DFT results

| Compound | Space group | System | Theory | Remark | Result | measured |
|---|---|---|---|---|---|---|
| MnSe | No. 194 | pressure: 8 GPa | PET-OMat-S (machine-learned potential) | not the ground state | cell volume per atom 16.4 Å3/atom | MnSe (P63mc) at ambient pressure: volume = 24.70 Å³/atom (diffraction) |
| Be₄I₅Br₃ | No. 1 | -1.5% equibiaxial strain in (001) | HSE06@PBE | - | computed VBM–CBM gap 5.30 eV | - |
| BiSbSTe₂ | No. 160 | -1% equibiaxial strain in (0001) | PET-MAD-S 1.6+D3(BJ) (machine-learned potential) | - | cell volume per atom 30.2 Å3/atom | - |
| InScO₃ | No. 161 | - | SCAN | - | electron effective mass m* 0.39 m_e | - |
| Ga₅P₂As₃ | No. 44 | under uniaxial strain of +2% in the [010] direction | GLLB-SC | - | computed direct band gap 1.564 eV | unstrained GaAs0.6P0.4 (alloy, F-43m): band gap = 1.91 eV (300 K) |
| SiSe2 | P63/mmc | - | HSEsol | - | computed VBM–CBM gap 0.00 eV | SiSe2 (phase not stated): band gap = 2.4 eV |
| GaAlSb₂ | No. 160 | +1% equibiaxial strain in (0001) | PBEsol | without LO-TO splitting | highest-frequency Γ mode without LO–TO splitting 314 1/cm | - |
| rock-salt InSb | - | +1.5% equibiaxial strain in (001) | rSCAN | - | cell volume per atom 28.7 Å3/atom | unstrained InSb (F-43m): volume = 34.12 Å³/atom (diffraction) |
| tetragonal perovskite BaTiO₃ | - | -1.5% equibiaxial strain in (100) | LDA | - | mh* (harmonic average over directions) 1.078 m_e; strain energy 5.919 meV per atom; mean in-plane stress (negative in compression) -5.477 GPa | - |
| VWCr2N2 | P4mm | on the lattice of NbWCr2N2 | r²SCAN | doubtful | N(E) within ~0.2 eV of EF 0.479 states/eV per atom | - |
| SnGeSi₄N₈ | No. 6 | - | GFN1-xTB (tight binding) | - | cell volume per atom 11.9 Å3/atom | - |
| Nb2O5 | Pbam | - | HSE06 | - | computed direct band gap 4.036 eV | Nb2O5 (orthorhombic, Pbam): band gap = 3.5 eV |